With DFT (PBE), we obtain for BeAlSiO4(OH) (P21/c) a formation energy from the elements of -2.54 eV per atom. In experiments on it, the formation enthalpy is -2533 kJ/mol (euclase, 298 K).
Calculations on InI (Cmcm) (on the r2SCAN+rVV10 structure) with r2SCAN+rVV10 with independent particles and r2SCAN+rVV10's gap (remark: at long wavelengths) yield a refractive index n of 3.06 and a n<sub>max</sub> − n<sub>min</sub> of 0.261.
Calculations on manganese(II) tungstate (P2/c) with PBEsol, Reuss's bound at 300 K, on the crystal relaxed again in that yield an incompressibility of 126 GPa. As measured, it has a bulk modulus of 131 GPa (single crystal, high-pressure single-crystal diffraction of Macavei and Schulz).
Calculations on sphalerite (zinc(II) sulfide) with optB88-vdW yield an incompressibility of 72 GPa. In experiments on it, the bulk modulus is 77.1 GPa (cubic).
Calculations on LaCOB (Cm) with rev-vdW-DF2 yield an elastic tensor component C<sub>33</sub> of 154 GPa, an elastic tensor component C<sub>44</sub> of 31.2 GPa and an elastic tensor component C<sub>66</sub> of 46.1 GPa.
With optB88-vdW, we obtain for bismuth orthotantalate (Pnna) a cell parameter a of 5.702 Å, a unit cell dimension b of 11.833 Å and a unit-cell parameter c of 5.008 Å. When it is measured, a = 5.638, b = 11.773, c = 4.961 Å (diffraction, on the paper's own axes).
Calculations on rubidium tetrachloroaurate(III) (C2/c) (r2SCAN+rVV10 optimized structure) with PBEsol with its own U and V yield a calculated band-gap energy of 1.86 eV. When it is measured, the optical gap is 2.37 eV (layered ABX4 type, monoclinic, powder absorption spectroscopy).
Calculations on HoPt<sub>3</sub> (Pm-3m) with BEEF-vdW yield a cell parameter a of 4.136 Å. In the lab, it shows a = 4.058 Å (diffraction).
Calculations on YCu<sub>2</sub> (Imma) with vdW-DF-cx yield a cell parameter a of 4.251 Å, a unit cell dimension b of 6.739 Å and a unit-cell parameter c of 7.256 Å. When it is measured, a = 4.308, b = 6.891, c = 7.303 Å (diffraction, on the paper's own axes).
With r2SCAN, corrected for spin-orbit coupling, we obtain for ytterbium dichloride (Pbca) a formation energy from the elements of -2.58 eV per atom. In experiments on it, the formation enthalpy is -800 kJ/mol (298 K).
With DFT-LDA, we obtain for chalcopyrite lithium indium ditelluride a cell parameter a of 6.323 Å and a unit-cell parameter c of 12.436 Å. In the lab, it shows a = 6.398, c = 12.46 Å (chalcopyrite).
With r2SCAN+rVV10, we obtain for CeNi<sub>2</sub>Al<sub>3</sub> (P6/mmm) a mean atomic volume of 15.9 Å³/atom.
With HSEsol, we obtain for zirconium(III) chloride (P6<sub>3</sub>/mcm) a calculated lowest direct bandgap of 1.09 eV.
Calculations on Mn3Ta2O8 (I41/a) with r2SCANh yield a mean atomic volume of 11.9 Å³/atom. Experiment gives it a volume of 11.81 Å³/atom (100 K, diffraction).
With DD-r2SCANH with spin-orbit coupling, we obtain for B3 aluminium antimonide (r2SCAN+rVV10 optimized structure) a calculated band-gap energy of 1.68 eV. In experiments on AlSb (F-43m), the band gap is 1.6 eV (300 K).
With revPBE, we obtain for α-Li2IrO3 (C2/m) a mean atomic volume of 9.5 Å³/atom.
With HSE06 hybrid DFT, we obtain for trizinc diarsenide (P4<sub>2</sub>/nmc) a cell parameter a of 8.391 Å and a unit-cell parameter c of 11.805 Å. As measured, it has a = 8.316, c = 11.76 Å (Zn3P2 type).
With HSE06+D3, we obtain for TiAl3-type TaPd<sub>3</sub> a formation energy from the elements of -0.62 eV per atom. As measured, it has a formation enthalpy of -144.4 kJ/mol (direct synthesis calorimetry at 1473 K).
Calculations on lanthanum tetraboride (P4/mbm) with vdW-DF2 yield a cell parameter a of 7.398 Å and a unit-cell parameter c of 4.249 Å. As measured, LaB4 (P4/mbm) has a = 7.323, c = 4.181 Å (tetragonal).
With vdW-DF2, we obtain for lacunar spinel AlV<sub>4</sub>S<sub>8</sub> (F-43m) a mean atomic volume of 19.1 Å³/atom.
Calculations on kalininite (zinc thiochromite) with rev-vdW-DF2 yield a formation energy from the elements of -0.82 eV per atom.
With rVV10, we obtain for CdI2-type manganese diiodide a formation energy from the elements of -0.37 eV per atom. In experiments on it, the formation enthalpy is -0.857 eV/atom (298 K).
With revTPSS, we obtain for cadmium telluromolybdate (P-42<sub>1</sub>m) a formation energy from the elements of -1.47 eV per atom.
With r2SCAN+D4, Reuss's bound, as under hydrostatic pressure, we obtain for mullite-type BiMn<sub>2</sub>O<sub>5</sub> an incompressibility of 145 GPa. Experiment gives it a bulk modulus of 138 GPa (synchrotron powder XRD in diamond anvil cell).
With DFT (PBE), we obtain for RhGa<sub>3</sub> (P4<sub>2</sub>/mnm) a cell parameter a of 6.552 Å and a unit-cell parameter c of 6.680 Å. In the lab, it shows a = 6.481, c = 6.527 Å (powder XRD).
With AM05, we obtain for ErBiW2O9 (Pnma) a mean atomic volume of 13.6 Å³/atom. As measured, it has a volume of 13.79 Å³/atom (293 K, diffraction).
With G₀W₀@r2SCAN+U, we obtain for VOCl (Pmmn) (on the r2SCAN+U+rVV10 structure) a calculated lowest direct bandgap of 2.60 eV. Experimentally, it has a band gap of 2.0 eV.
Calculations on zincblende gallium(III) nitride with rev-vdW-DF2 (remark: without LO-TO splitting) yield a highest Γ-point phonon frequency of 527 cm-1. In the lab, it shows a highest zone-centre phonon of 552 cm⁻¹.
With HSEsol, we obtain for antifluorite dimagnesium silicide a calculated lowest direct bandgap of 2.56 eV. As measured, it has a smallest direct gap of 2.17 eV (roughly, at 77 K, by reflectivity).
With HISS, we obtain for TlInP2Se6 (P-1) (on the r2SCAN+rVV10 structure) a calculated band-gap energy of 2.44 eV.
Calculations on tetragonal zirconium trialuminide with BEEF-vdW yield a mean atomic volume of 17.4 Å³/atom. In experiments on it, the volume is 17.28 Å³/atom (diffraction).
With DFT (PBE), we obtain for NaCl-type potassium bromide a G<sub>iso</sub> of 7.52 GPa, an effective isotropic Young modulus Y of 19.0 GPa, an isotropic transverse contraction ratio of 0.265, an elastic tensor component C<sub>11</sub> of 30.4 GPa, an elastic tensor component C<sub>12</sub> of 5.1 GPa and an elastic tensor component C<sub>13</sub> of 5.1 GPa. In experiments on it, the shear modulus is 7.85 GPa, the Young's modulus is 27 GPa, the Poisson's ratio is 0.275 (rock salt, 300 K, Hill average of single-crystal constants, ultrasonic pulse), the C11 is 34.76 GPa (NaCl structure, single crystal, 298 K, adiabatic, ultrasonic) and the C12 is 5.7 GPa (NaCl structure, single crystal, 298 K, adiabatic, ultrasonic).